| Crystal | Symmetry | System | Method | Result | expt. |
|---|---|---|---|---|---|
| Zr₅Al₃ | I4/mcm | - | DFT-r2SCAN | volume 20.7 Å3/atom | - |
| Cd₂Si₂As₃P | C2 | point defect Niᵢ | r2SCAN, against HSE06's band edges | donor transition level below the conduction band minimum 1.61 eV; depth ΔE of the deepest defect level from the closer of E_c and E_v 0.11 eV | - |
| 2H-tungsten(IV) sulfide | P6₃/mmc | - | rev-vdW-DF2 | volume 18.0 Å3/atom | volume 17.68 Å³/atom (diffraction) |
| mitrofanovite Pt3Te4 | R-3m | - | rev-vdW-DF2 | volume 23.9 Å3/atom | volume 23.21 Å³/atom (diffraction) |
| Li₄Pd₃Ga(101̄0) surface | R3̄m | - | DFT-r2SCAN | electron work function 3.03 eV | - |
| InSbSi2Te6 | P312 | - | r2SCAN+rVV10 | formation energy per atom -0.22 eV per atom | - |
| tripotassium orthovanadate | I4̄2m | - | DFT-HSE06 | volume 20.3 Å3/atom | volume 17.82 Å³/atom (diffraction) |
| CrO3 | Ama2 | - | DFT-r2SCAN | magnetic moment 0.00 Bohr magnetons per atom | - |